Calculated properties

Compound	Symmetry	System	experiment	Method	Remark	Result
Pd4Cu	I4/mmm	-	-	PBEsol	-	shear modulus μ 55 GPa; Young modulus 151 GPa
Zr3AlC	P4/mbm	spin-orbit: if heavy	-	phonons alone in r2SCAN, at 300 K	-	phonon contribution to the electrical resistivity at 300 K at the r2SCAN level, with any spin-orbit coupling (SOC) correction included 37.86 uOhm cm; conduction-electron mean free path at 300 K calculated with r2SCAN plus any correction for spin-orbit interaction 6.2 nm
Ba3NiO4	R3c	-	-	r2SCAN	-	calculated energy gap 1.33 eV
MgAg6Cd	Pmm2	-	-	r2SCAN	-	bulk modulus 92 GPa
Pb4GeTeS4	R3m	(10-14) surface	-	r2SCAN+rVV10	-	surface formation energy 0.44 J/m2
Cd4ZnSe5	R3m	-	-	Boltzmann transport at a constant relaxation time (r2SCAN's bands fitted to HSE06's, with spin-orbit coupling)	-	ratio of the maximum n-type power factor along the best axis to the worst-axis power factor at the same carrier concentration and 600 K 1.0; peak σS² along the most favourable axis relative to σS² along the least favourable axis at equal p-type doping (600 K) 2.0; complexity factor Nv*K* for p-type doping of 10²¹ carriers/cm³ at 600 K 1.3
HfZr5C5	C2/m	gap: HSE06, wavelength: 248, period: 100, width: 30, height: 150	-	an index that was given by hand	with an index that was given by hand	extinction ratio of the wire-grid polariser at a wavelength of 248 nm 39.6 dB; transmission of the wire grid at 248 nm 42 %; thin-film refractive index (n) at λ = 248 nm 2.59; extinction coefficient κ of the film at a wavelength of 248 nm 1.93
RuGa2	Fddd	-	thermal conductivity 7 W/(m K) (polycrystal, 95% dense, 295 K, laser flash)	Boltzmann equation in r2SCAN	-	Wigner coherence term as a fraction of the total lattice thermal conductivity at 300 K (r2SCAN, Boltzmann transport) 3.44 %; r2SCAN Boltzmann-transport lattice thermal conductivity anisotropy (highest/lowest direction) at 300 K 1.74; lowest directional κL at 300 K (r2SCAN, phonon BTE) 5.96 W m-1 K-1; average phonon broadening relative to mode frequency at 300 K from the BTE with the r2SCAN functional 1.14 %; Tr(κL)/3 (r2SCAN, T = 300 K) 7.5 W m-1 K-1